DFT results

## ordered Sn₀.₅Ge₂.₅Pb (Pmm2, #25)
PET-OMat-S (machine-learned potential) results
bulk modulus B0: 42 GPa

## ZrTiNi₂Si₂ (P-4m2, #115)
WC results
calculated bandgap energy: 0.77 eV

## BaAg2Pd (Cmcm)
GGA-PBEsol results
volume: 23.8 A^3/atom

## CeIr₃B (Pm-3m, #221), under biaxial strain of -2.4% in the (001) plane
DFT-LDA results
electronic density of states near the Fermi level (within about 0.2 eV): 2.051 states/eV per atom
max. atomic spin moment ms: 0.000 μ_B

## NiB₄ (R-3m, #166), under biaxial strain of -0.8% in the (0001) plane
GGA-PBEsol results
volume: 7.1 A^3/atom

## Ta₈W (I4/mmm, #139)
r²SCAN results
volume: 17.8 A^3/atom

## C7H8N4S (P21), at 1 GPa
r²SCAN+D3(BJ) results
volume: 9.3 A^3/atom
measured: C7H8N4S (P21) at ambient pressure: volume 10.49 Å³/atom (296 K, diffraction)

## NiPtCuAl3 (Pmm2), at 2.5 GPa
AM05 results
electronic density of states near the Fermi level (within about 0.2 eV): 0.440 states/eV per atom

## NaClF (I4/mmm)
GGA-PBEsol results
effective mass of electrons: 0.89 m_0

## Zn₃CdHg₂S₆ (P1, #1)
HSE results
calculated bandgap energy: 1.99 eV

## C₁₄H₁₄Cl₂N₂OZn (P-1, #2), P = 3 GPa
r²SCAN+D3(BJ) results
volume: 9.0 A^3/atom
measured: C14H14Cl2N2OZn (P-1) at ambient pressure: volume 11.29 Å³/atom (293 K, diffraction)

## MnFe₅Ga₄ (P4/mmm, #123)
PBEsol+SOC results
electronic density of states near the Fermi level (within about 0.2 eV): 1.167 states/eV per atom
max. atomic spin moment ms: 2.108 μ_B
maximum absolute site-resolved orbital moment m_orb: 0.044 μ_B

## BaScIrO₆ (P312, #149)
BEEF-vdW results
net spin moment: 0.22 Bohr magnetons per atom

## Zr6AgSn (Pm-3)
GGA-PBEsol results
volume: 21.0 A^3/atom

## Lu₄Sc₂IrO₁₂ (P1, #1)
GGA-PBEsol results
volume: 12.1 A^3/atom

## Li3AgI4 (Amm2)
DFT-LDA results
calculated bandgap energy: 2.57 eV